Calculated properties

According to MACE-MPA-0 (machine-learned potential), CuNiIr (P3m1) has a GH of 96.27 GPa, a polycrystalline Young's modulus (Hill) of 252.3 GPa, a second-order elastic constant C11 of 399.8 GPa, a second-order elastic constant C12 of 182.1 GPa, a second-order elastic constant C13 of 118.5 GPa and a second-order elastic constant C33 of 368.7 GPa. At the GGA-PBEsol level, stishovite (silica) (P42/mnm) (at 4 GPa) (remark: without LO-TO splitting) shows an ω_max(Γ) of 943 1/cm. Experimentally, SiO2 (rutile (stishovite), P42/mnm) at ambient pressure has a highest zone-centre phonon of 967 cm⁻¹ (Raman scattering). According to MS2, PbTiO3 (lead titanate) (P4mm) has a structural energy difference relative to the Pm-3m form of -5.31 meV/atom. At the HSE06@PBE level, Sn2LaKO6 (P4/mmm) (-3% uniaxial strain along [001]) shows a calculated Eg (direct) of 4.001 eV. According to GGA-PBEsol, MoCaBa2O6 (I4/m) has a calculated Eg (direct) of 2.146 eV. At the MACE-MPA-0 (machine-learned potential) level, Bi2Na2S3Se (Imm2) shows a cell volume per atom of 24.9 Å³/atom. According to LDA, Heusler SnFe2Ti (Fm-3m) has a cell volume per atom of 12.9 Å³/atom. As measured, it has a volume of 13.96 Å³/atom (diffraction). According to GGA-PBEsol, a sheet of Pt2VTe6 has an average DOS within approximately ±0.2 eV of the Fermi level of 0.525 states/eV per atom, a near-EF spin polarization of 69.09 % and a maximum local spin moment of 1.595 Bohr magnetons. According to GGA-PBEsol, murashkoite (iron monophosphide) (+1.5% biaxial strain in the (001) plane) has a longest P bond length in the first coordination shell of 2.611 Å and a strain along the (001) plane normal of -0.988 %. According to GGA-PBEsol, AlSc2YN4 (C2) (+0.75% biaxial strain in the (100) plane) has a cell volume per atom of 11.5 Å³/atom. At the r²SCAN level, L12 Rh3Nb (at 7.5 GPa) shows an average DOS within approximately ±0.2 eV of the Fermi level of 0.511 states/eV per atom and a mean magnitude of the group velocity on the Fermi surface of 5.643 10⁵ m/s. According to HSE06@PBE, 14H-SiC (P3m1) has a calculated Eg (direct) of 3.956 eV. As measured, SiC (cubic, F-43m) has a smallest direct gap of 6.0 eV (300 K). At the GGA-PBEsol level, Fe2CoPd2Ni3 (C2/m) (+0.8% biaxial strain in the (010) plane) shows a cell volume per atom of 12.0 Å³/atom. At the GGA-PBE level, GaInPAs (I212121) (-1.5% uniaxial strain along [010], other dimensions held) shows a ΔE vs. the undeformed cell of 1.566 meV/atom and a uniaxial stress (tension positive) of -1.368 GPa. According to GGA-PBE, MoNa2Cl3Br3 (R3m) has an average DOS within approximately ±0.2 eV of the Fermi level of 0.604 states/eV per atom, a near-EF spin polarization of 100 % and a maximum local spin moment of 1.682 Bohr magnetons. According to r2SCAN+SOC, NiAs-type nickel bismuthide has a cell volume per atom of 19.3 Å³/atom.